First-principles data

Task: estimate the PBE result for CoNaCs2Cl6 in #225.
Answer: volume 27.6 Å³/atom

Task: estimate the r2SCAN result for Mn2NbN3 in Cc.
Answer: net magnetization 0.00 μ_B/atom

Q: What does QSGW with the vertex give for KH4BO4 in #82?
A: The E_g (QSGW with vertex corrections) is 10.07 eV and the vertex-corrected QSGW direct band gap is 10.37 eV.

Q: What does r2SCAN give for FeBeN2 in #33?
A: The E_form is -0.36 eV per atom.

Task: estimate the DD-r2SCANH with spin-orbit coupling result for CuMgP in #62.
Answer: computed band gap E_g 0.53 eV

Q: What does r2SCAN give for ZnCdSiTe4 in #82?
A: The E_form is -0.36 eV per atom.

Q: What does r2SCAN give for NiV2B6 in #191?
A: The E_form is -0.42 eV per atom.

Q: What does PBEsol+DMFT at 600 K with a fixed double counting give for Mn3Mo2Si in #194 (double counting: fixed, kelvin: 600)?
A: The relative DMFT spectral weight of the magnetic ions at the poorer gap edge (taken as 0 for no gap or a gap set by a wide band) is 0.0 % and the DMFT average long-lived local moment per Mn atom is 1.3 μB.

Q: What does r2SCAN give for Cs2CaTa2O7 in Fmm2?
A: The E_form is -2.92 eV per atom.

When LaKS2 (R-3m) is measured, the volume is 28.79 Å³/atom (300 K, diffraction).
Q: What does r2SCAN+rVV10 give for LaKS2 in #166?
A: The volume is 28.7 Å³/atom.

Q: What does r2SCAN give for Mn2OCl4 in #2?
A: The net magnetization is 0.00 μ_B/atom.

Task: estimate the optB86b-vdW result for RbSbSe3 in C2/m.
Answer: E_form -0.45 eV per atom

Q: What does PBE give for AlV2B6 in #191?
A: The E_form is -0.49 eV per atom.

Q: What does r2SCAN give for FeThB in #109?
A: The net magnetization is 0.00 μ_B/atom.

Q: What does r2SCAN give for Co2CuS3 in #44?
A: The volume is 17.3 Å³/atom.

Q: What does r2SCAN+rVV10 give for hexagonal NiCsF3 in #194?
A: The ρ_calc is 4.89 g/cc, the energy relative to competing phases is 15 meV/atom and the E_coh per atom is 4.29 eV per atom.